{"formula": "CClN", "sg": "R3m, #160", "xc": "r2SCAN+D3(BJ)", "volume [Å³/atom]": 19.5, "experimental value": "CClN (Pmmn): volume = 21.63 Å³/atom (diffraction)"}